DFT results

| formula | symmetry | system | theory | remark | result | expt. |
|---|---|---|---|---|---|---|
| ordered Mg0.2Hg0.8Te | F222 | aluminum on the mercury site (Al_Hg) (site 1 of 2), site fraction 1/12 | LDA | doubtful: it includes the strain energy of another functional's geometry | substitution energy -0.07 eV | - |
| Br2Cs2I4Sn | Imm2 | (1 1 0) surface, t_film = 13.7 Å | HSE06@PBE | - | calculated smallest direct gap 1.488 eV | Br2Cs2I4Sn (alloy, Fm-3m): optical gap = 1.4 eV (film, UV-vis-NIR absorption edge) |
| GeMoSi3W | Cm | - | SevenNet-0 (machine-learned potential) | - | bulk modulus 200 GPa | - |
| ordered InAs0.75P0.25 | P-43m | - | r²SCAN | - | calculated band gap 0.30 eV | - |
| FLi | - | - | SevenNet-0 (machine-learned potential) | - | volume 8.5 Å³/atom | volume = 8.17 Å³/atom (diffraction) |
| moissanite-6H (CSi) | - | antimony on the silicon site (Sb_Si) (site 2 of 3), site fraction 1/24 | HSE | - | calculated widest gap near the Fermi level 2.579 eV; calculated gap between filled and empty levels 0.000 eV | undoped CSi (6H, P63mc): band gap = 3.0 eV (298 K) |
| OZn | - | (10-10) surface, t_film = 11.4 Å | PBE+D3(BJ) | doubtful: it includes the strain energy of another functional's geometry | surface energy 1.12 J/m2 | - |
| AlNaSi | P4/nmm | - | LDA | - | density of states within about 0.4 eV of the Fermi level 0.156 states/eV per atom | - |
| ScGaO3 | Pnma | (001) surface, 10.0 Å film | LDA | - | ionization energy 6.76 eV | - |
| Cu2Sb-type AlGeMn | P4/nmm | (0 0 1) surface, t_film = 11.7 Å | r²SCAN | doubtful | work function 4.71 eV | - |
| C3V2W | P-62c | (10-10) surface, t_film = 4.3 Å | GGA-PBE | doubtful: it includes the strain energy of another functional's geometry | surface energy 3.13 J/m2 | - |
| GeSb2S2Te2 | R3m | sheet, 1 layer | rev-vdW-DF2 | doubtful | electron affinity 5.15 eV | - |
| N4ScTi3 | Cmmm | carbon on the nitrogen site (C_N) (next to 1 Sc and 5 Ti), 12.5% C doping | GGA-PBEsol | - | density of states within about 0.4 eV of the Fermi level 0.336 states/eV per atom | - |
| Al2As3Ga2P | P-4m2 | germanium on the gallium site (Ge_Ga), at a (001) biaxial strain of +0.5% (ordered structure's axes), site fraction 1/8 | GGA-PBEsol | - | lattice constant a 3.994 Å; lattice constant c 11.18 Å; mean distance from the doped site to its 4 nearest neighbours 2.500 Å; change in volume per atom 0.304 % | - |
| SnGeO4 | Pmn21 | (100) surface, 7.7 Å film | MACE-MPA-0 (machine-learned potential) | - | surface energy 1.65 J/m2 | - |
| LaIn3 | Pm-3m | Ca substituting for La, 1 in 8 | GGA-PBE | - | substitution energy 0.81 eV | - |
| CaCdF4 | R-3m | (11-20) surface, t_film = 5.7 Å | PBE+D4 | - | ionization energy 6.76 eV | - |
| ordered CoGe0.25Si0.75 | R3 | aluminum on the cobalt site (Al_Co) (next to 6 Co, 1 Ge and 6 Si), site fraction 1/16 | GGA-PBE | doubtful | net spin moment of the cell 0.376 μB; largest spin moment on one atom 0.039 μB | - |
| GeO7SiY2 | Cm | - | vdW-DF-cx | - | calculated band gap 4.54 eV | - |
| B2CSe | R3m | sheet, 3 layers | rev-vdW-DF2 | - | cleavage energy 0.44 J/m2 | - |
| 2H-NbS2 | - | neutral interstitial nitrogen atom (N_i), Nb-rich environment, 24 atoms per supercell | rSCAN | doubtful: it includes the strain energy of another functional's geometry | formation energy 1.46 eV | - |
| WMo3N4 | P-6m2 | neutral N vacancy (next to 6 Mo), 32-atom cell | GGA-PBEsol | - | mean outward shift of the defect site's first shell of neighbours -0.004 Å; largest shift of a host atom 0.060 Å | - |
| CdTe | - | - | PBEsol+D3(BJ) | - | bulk modulus 46 GPa | bulk modulus = 42.4 GPa (zincblende) |
| ordered In0.5Al0.5N | P3m1 | (11-20) surface, t_film = 8.3 Å | GGA-PBE | - | calculated smallest direct gap 1.063 eV | In0.5Al0.5N (alloy, wurtzite, P63mc): optical gap = 2.56 eV (film, sputtered on sapphire, degenerate n-type 10^20-10^21 cm-3, Burstein-Moss shifted) |